DFT results

K₂Cd [No. 191] (cell parameters taken from K₂Ag) was studied in r2SCAN, where its mean distance to the nearest neighbour equals 3.530 Å and its mean distance from the Cd site to its 14 nearest neighbours equals 3.878 Å.
CaAl₂ZrO₆ [No. 155] was studied in r2SCAN, where its formation energy equals -3.4 eV/atom.
Measurements on unstrained KO (Cmce) find a volume of 19.10 Å³/atom (diffraction). Within LDA, KO [No. 64] (uniaxial [100] strain of -1.5%) is found to have a volume of 17 Å³/atom.
La₂ZnPtO₆ [No. 148] was studied in PBEsol, where its formation energy equals -2.3 eV/atom.